Calculated properties

BaS2 (I4/mmm) by PET-MAD-S 1.6 (machine-learned potential) → volume 28 Å³/atom; vs experimental value: BaS2 (C2/c): volume 29.04 Å³/atom (diffraction)